Simulation summary

Compound	Space group	Case	Functional	Remark	Result	measured
AuCo3	Pm-3m, #221	+1.5% [111] uniaxial strain	GGA-PBEsol	-	lattice constant a 3.658 Å; density 12.69 g/cm³; mean distance to the nearest neighbour 2.571 Å; shortest distance from Co to its first shell of neighbours 2.571 Å; longest distance from Co to its first shell of neighbours 2.602 Å; mean transverse strain -0.323 %	-
VLi2S2	P-4m2, #115	-	PET-OMat-S (machine-learned potential)	-	shear modulus (Hill average) 15.26 GPa; Young's modulus (Hill average) 39.97 GPa; elastic constant C11 56.25 GPa; elastic constant C12 34.78 GPa; elastic constant C13 22.18 GPa; elastic constant C33 47.86 GPa	-
NiNa5O4	Pmn21, #31	-	PBE+U	-	volume 14.2 Å³/atom	NiNa5O4 (Pbca): volume = 13.64 Å³/atom (diffraction)
InGaN2	P3m1	at 8 GPa	GGA-PBE	-	lowest optical phonon at the zone centre (negative if imaginary) 101.3 cm⁻¹	-
antimony trisulfide	R-3m, #166	-	DFT-LDA	-	bulk modulus 57 GPa	Sb2S3 (Pnma): bulk modulus = 27.2 GPa (300 K, synchrotron powder XRD)
Zn4PtFeMn2	Pmmm, #47	+2% [100] uniaxial strain	GGA-PBEsol	-	lattice constant a 2.758 Å; lattice constant b 5.346 Å; lattice constant c 7.130 Å; density 9.831 g/cm³; mean distance to the nearest neighbour 2.602 Å; shortest distance from Pt to its first shell of neighbours 2.655 Å	-
WC-type niobium nitride	P-6m2, #187	+1% [1-100] uniaxial strain	r²SCAN	-	density of states within about 0.2 eV of the Fermi level 0.084 states/eV per atom; energy relative to the unstrained cell 1.651 meV/atom; uniaxial stress, positive in tension 4.929 GPa	-
MnZnTe2	Pmmm, #47	(010) plane strained biaxially by +1.5%	SevenNet-l3i5 (machine-learned potential)	-	energy relative to the unstrained cell 2.831 meV/atom; mean in-plane stress, positive in tension 1.258 GPa	-
ordered Cd0.5Zn0.5O	P3m1, #156	-	r²SCAN	doubtful: it includes the strain energy of another functional's geometry	energy relative to the P4/mmm structure -72.16 meV/atom	-
AgInO	Cmme, #67	lattice parameters set to InAuO values	GGA-PBE	-	mean distance to the nearest neighbour 2.180 Å; mean distance from the Ag site to its 2 nearest neighbours 2.089 Å	-
ordered Hf0.5Zr0.5N	P4/mmm, #123	(001) plane strained biaxially by +1.6%	GGA-PBEsol	-	lattice constant a 3.252 Å; lattice constant c 4.492 Å; density 10.41 g/cm³; mean distance to the nearest neighbour 2.246 Å; shortest distance from N to its first shell of neighbours 2.246 Å; longest distance from N to its first shell of neighbours 2.300 Å	-
FeNi2Si	Fm-3m, #225	lattice parameters set to Ru2FeSi values	r²SCAN	-	lowest optical phonon at the zone centre (negative if imaginary) 89.74 cm⁻¹	-
LaScTa2O8	Cm	+0.75% biaxial strain in the (001) plane	MACE-MPA-0+D3(BJ) (machine-learned potential)	-	volume 13.6 Å³/atom	-
VNaP2S7	C2, #5	-	GGA-PBE	-	calculated band gap 0.16 eV	-
Co2La2SrO7	Cm, #8	-	PBE+U	-	formation energy -2.68 eV/atom	-
GaIn2Sb3	P3m1, #156	-	DFT-LDA	without LO-TO splitting	highest zone-center phonon 210 cm-1	-
ordered Zr0.5Ti0.5SSe	P3m1, #156	(0001) plane strained biaxially by -4.5%	MACE-MPA-0+D3(BJ) (machine-learned potential)	-	energy relative to the unstrained cell 45.76 meV/atom; mean in-plane stress, positive in tension -8.019 GPa	-
WHf3O8	Pmmm, #47	(001) plane strained biaxially by +1%	GGA-PBEsol	-	volume 10.5 Å³/atom	-
WTaS4	-	two-dimensional structure, strained +2.4% along both in-plane axes	PET-OMat-S (machine-learned potential)	-	lowest optical phonon at the zone centre (negative if imaginary) 109.1 cm⁻¹	-
TiSiO4	P63mc	on the lattice of SnSiO4	GGA-PBEsol	-	calculated band gap 3.66 eV	-
zinc-blende Si0.5Ge0.5	F-43m, #216	-	r²SCAN	doubtful: it includes the strain energy of another functional's geometry	energy relative to the Cm structure 9.63 meV/atom	-
ordered BaZr0.5Ti0.5O3	P4/mmm, #123	+1% [001] uniaxial strain	PET-MAD-S 1.6+D3(BJ) (machine-learned potential)	-	energy relative to the unstrained cell 1.142 meV/atom; uniaxial stress, positive in tension 2.637 GPa	-
Rb3FeO3	C2/m	-	PBE+U	-	lattice constant a 7.494 Å; lattice constant b 11.76 Å; lattice constant c 6.942 Å; β of the conventional cell 103.3 °	-
FeCoBaAs2	I-4m2, #119	+2% (001) biaxial strain, out-of-plane dimension fixed	MACE-MPA-0 (machine-learned potential)	-	energy relative to the unstrained cell 8.803 meV/atom; mean in-plane stress, positive in tension 3.376 GPa	-
Al2GaSc3N6	Amm2, #38	(100) plane strained biaxially by +1.2%	r²SCAN	doubtful	electron effective mass 0.35 m_e	-
Cd3Sn5O8	P4mm, #99	-	LDA+U	-	density of states within about 0.4 eV of the Fermi level 0.243 states/eV per atom	-
Ag4Li2S3	P-3m1, #164	-	DFT-LDA	-	lowest optical phonon at the zone centre (negative if imaginary) -81.11 cm⁻¹	-
CsCl-type RuHf	-	-	r²SCAN	-	density of states within about 0.2 eV of the Fermi level 0.176 states/eV per atom	-
Ga3In4PAs6	R3m, #160	-0.5% [0001] uniaxial strain	r²SCAN	-	energy relative to the unstrained cell 0.258 meV/atom; uniaxial stress, positive in tension -0.598 GPa	-
titanium aluminide	P-6m2, #187	(0001) plane strained biaxially by +2%	GGA-PBEsol	without LO-TO splitting	highest zone-center phonon 345 cm-1	-
SrCaHf2O6	P4/mmm	-	PBE+U	-	electron effective mass 0.48 m_e	-
HfZrSiTa	Pm	-	PET-MAD-S 1.6 (machine-learned potential)	-	volume 19.2 Å³/atom	-